r2SCAN predicts that PbO2 (C2/m, #12) (600 K) has a lattice thermal conductivity along the a axis of 3.2 W/(m K), a lattice thermal conductivity κ_l in the b direction of 6.3 W/(m K) and a κ_L,c of 2.8 W/(m K).
r2SCAN predicts that Sr2YbTaO6 (P21/c) (at 300 K) has a lattice heat conductivity of 3.5 W/(m K), a lattice thermal conductivity κ_l in the absence of isotopic disorder of 3.5 W/(m K), a lattice contribution to the thermal conductivity with 100 nm grains of 2.6 W/(m K), a thermal diffusivity of the lattice of 1.4 mm²/s, a constant-volume volumetric heat capacity ρc_v of 2.47 MJ/(m³ K) and a heat-capacity-weighted anharmonic phonon linewidth as a percentage of frequency of 3.0.
r2SCAN predicts that SrLiC3O3N3 (C2/c, #15) (600 K) has a lattice heat conductivity of 1.3 W/(m K), a lattice thermal conductivity κ_l in the absence of isotopic disorder of 1.3 W/(m K), a lattice contribution to the thermal conductivity with 100 nm grains of 1.2 W/(m K), a thermal diffusivity of the lattice of 0.43 mm²/s, a constant-volume volumetric heat capacity ρc_v of 2.97 MJ/(m³ K) and a heat-capacity-weighted anharmonic phonon linewidth as a percentage of frequency of 5.4.
r2SCAN+rVV10 gives Ga4MnMgSe8 (P-4, #81) (300 K) a lattice thermal conductivity along the a axis of 5.3 W/(m K), a lattice thermal conductivity κ_l in the b direction of 5.3 W/(m K) and a κ_L,c of 7.2 W/(m K).
r2SCAN predicts that Be2ZnS3 (Fdd2, #43) (600 K) has a lattice heat conductivity of 8.5 W/(m K), a lattice thermal conductivity κ_l in the absence of isotopic disorder of 8.6 W/(m K), a lattice contribution to the thermal conductivity with 100 nm grains of 3.9 W/(m K), a thermal diffusivity of the lattice of 3.5 mm²/s, a constant-volume volumetric heat capacity ρc_v of 2.43 MJ/(m³ K) and a heat-capacity-weighted anharmonic phonon linewidth as a percentage of frequency of 1.5.
r2SCAN gives Cd2GeSiP4 (I-4) (at 600 K) a lattice heat conductivity of 5.7 W/(m K), a lattice thermal conductivity κ_l in the absence of isotopic disorder of 5.7 W/(m K), a lattice contribution to the thermal conductivity with 100 nm grains of 2.2 W/(m K), a thermal diffusivity of the lattice of 3.1 mm²/s, a constant-volume volumetric heat capacity ρc_v of 1.83 MJ/(m³ K) and a heat-capacity-weighted anharmonic phonon linewidth as a percentage of frequency of 2.1.
r2SCAN+rVV10 predicts that RbK3Au2As2 (Pm) (at 300 K) has a lattice heat conductivity of 0.92 W/(m K), a lattice thermal conductivity κ_l in the absence of isotopic disorder of 0.92 W/(m K), a lattice contribution to the thermal conductivity with 100 nm grains of 0.74 W/(m K), a thermal diffusivity of the lattice of 0.67 mm²/s, a constant-volume volumetric heat capacity ρc_v of 1.37 MJ/(m³ K) and a heat-capacity-weighted anharmonic phonon linewidth as a percentage of frequency of 4.0.
r2SCAN+rVV10 predicts that VSb2Se4 (C2/m) (at 300 K) has a lattice thermal conductivity along the a axis of 1.6 W/(m K), a lattice thermal conductivity κ_l in the b direction of 4.0 W/(m K) and a κ_L,c of 0.68 W/(m K).
r2SCAN gives CaIn2F8 (C2/m) (at 300 K) a lattice heat conductivity of 2.3 W/(m K), a lattice thermal conductivity κ_l in the absence of isotopic disorder of 2.3 W/(m K), a lattice contribution to the thermal conductivity with 100 nm grains of 2.0 W/(m K), a thermal diffusivity of the lattice of 0.94 mm²/s, a constant-volume volumetric heat capacity ρc_v of 2.45 MJ/(m³ K) and a heat-capacity-weighted anharmonic phonon linewidth as a percentage of frequency of 5.5.
r2SCAN+rVV10 predicts that Zn2CdMgSe4 (I-42m, #121) (300 K) has a lattice heat conductivity of 7.0 W/(m K), a lattice thermal conductivity κ_l in the absence of isotopic disorder of 7.3 W/(m K), a lattice contribution to the thermal conductivity with 100 nm grains of 3.5 W/(m K), a thermal diffusivity of the lattice of 4.4 mm²/s, a constant-volume volumetric heat capacity ρc_v of 1.58 MJ/(m³ K) and a heat-capacity-weighted anharmonic phonon linewidth as a percentage of frequency of 1.1.
r2SCAN predicts that IrCa3O6 (P21/c, #14) (600 K) has a lattice thermal conductivity along the a axis of 1.6 W/(m K), a lattice thermal conductivity κ_l in the b direction of 1.9 W/(m K) and a κ_L,c of 1.8 W/(m K).
r2SCAN predicts that monoclinic NbAlO4 (300 K) has a lattice thermal conductivity along the a axis of 15 W/(m K), a lattice thermal conductivity κ_l in the b direction of 21 W/(m K) and a κ_L,c of 15 W/(m K). Experiment gives it a thermal conductivity of 2 W/(m K) (polycrystal, 90.6% dense, 298 K, laser flash with DSC heat capacity).
r2SCAN gives Ca2BaO3 (P-3m1, #164) (300 K) a lattice thermal conductivity along the a axis of 4.3 W/(m K), a lattice thermal conductivity κ_l in the b direction of 4.3 W/(m K) and a κ_L,c of 3.3 W/(m K).
r2SCAN predicts that HfCrAgS4 (Imma, #74) (300 K) has a lattice heat conductivity of 3.1 W/(m K), a lattice thermal conductivity κ_l in the absence of isotopic disorder of 3.1 W/(m K), a lattice contribution to the thermal conductivity with 100 nm grains of 2.0 W/(m K), a thermal diffusivity of the lattice of 1.7 mm²/s, a constant-volume volumetric heat capacity ρc_v of 1.84 MJ/(m³ K) and a heat-capacity-weighted anharmonic phonon linewidth as a percentage of frequency of 2.4.
r2SCAN gives ilmenite-type ZnSiO3 (300 K) a lattice thermal conductivity along the a axis of 15 W/(m K), a lattice thermal conductivity κ_l in the b direction of 15 W/(m K) and a κ_L,c of 8.5 W/(m K).
r2SCAN predicts that VMnCuS4 (Imma, #74) (600 K) (remark: metallic, and in good metals electrons carry most of the heat; the lattice part leaves out scattering by electrons, so may be too high) has a lattice thermal conductivity along the a axis of 3.0 W/(m K), a lattice thermal conductivity κ_l in the b direction of 3.1 W/(m K) and a κ_L,c of 3.6 W/(m K).